DFT results

At the r2SCAN with the coupling to phonons level, tetragonal cobalt beryllium silicide (CoBe2Si) in I4/mmm, #139 shows a γ (r2SCAN) of 7.04 mJ/(mol K²). At the DFT-r2SCAN level, rhombohedral zirconium vanadium hydride (ZrV2H3) in R-3m, #166 shows a cell volume per atom of 9.5 Å³ per atom. According to DFT-r2SCAN, monoclinic lutetium zinc gallium oxide (LuZnGaO4) in P2/m, #10 has a crystallographic density Dx of 7.44 g/cm^3, an energy relative to competing phases of 34 meV atom⁻¹ and a cohesive energy of 5.44 eV atom⁻¹. At the DFT-r2SCAN level, rhombohedral sodium tin antimonide (Na5SnSb) in R3m, #160 shows a net spin moment of 0.00 Bohr magnetons per atom. According to DFT-r2SCAN, MgNi2Be2 in I4/mmm has a crystallographic density Dx of 4.62 g/cm^3, a cohesive energy of 3.83 eV atom⁻¹ and an electronic DOS g(EF) of 0.185 per eV per atom. According to DFT-r2SCAN, orthorhombic sodium nitrite in Imm2, #44 (remark: without LO-TO splitting) has a maximum zone-center phonon frequency (no LO-TO splitting) of 1367 cm⁻¹. In experiments on NaNO2 (Imm2), the highest zone-centre phonon is 1327 cm⁻¹ (powder, Raman). According to r2SCAN, for the best-conducting or the mean polarisation, hexagonal YRh4Al6 intermetallic in P-6m2, #187 has an Epl of the lowest plasmon mode (best-conducting or average polarization) of 17.59 eV. At the DFT-r2SCAN level, cubic thallium vanadium selenide (Tl3VSe4) in I-43m, #217 (temperature: 600, doping: 21) shows a m*_cond (n-type, n = 10²¹ cm⁻³, T = 600 K) of 2.98 m0, a Nv*K* (n-type, n = 10²¹ cm⁻³, T = 600 K) of 2.0, a peak thermoelectric power factor (PF) for electrons along the most favorable axis at 600 K with a constant relaxation time of 10 fs of 37.8 μW/(cm K²), a hole transport effective mass at 600 K and a carrier density of 10²¹ cm⁻³ of 1.68 m0, a complexity factor Nv*K* for p-type doping of 10²¹ carriers/cm³ at 600 K of 4.0 and a doping-optimized p-type power factor along the most favorable axis at 600 K for a 10 fs scattering time of 58.1 μW/(cm K²). According to time-dependent LDA, HfMnB4 in P6/mmm has an energy of the dominant peak in the electron energy-loss spectrum from time-dependent DFT of 23.8 eV. According to DFT-PBEsol, cubic yttrium indium telluride (YIn3Te4) in Pm-3m, #221 has an ωln of 7.4 meV, a clean-limit London penetration depth of 61 nm, a clean-limit coherence length of 606 nm, a spread of SC gap Δ(k) over the FS of 38 % and a λ⟨ω²⟩ of 48 meV². At the HSE06+D3 level, monoclinic HgHSO4 in P21/c, #14 shows a net spin moment of 0.00 Bohr magnetons per atom. At the DFT-r2SCAN level, tetragonal Sc2Rh3In intermetallic in P4/mmm, #123 shows a cell volume per atom of 16.5 Å³ per atom.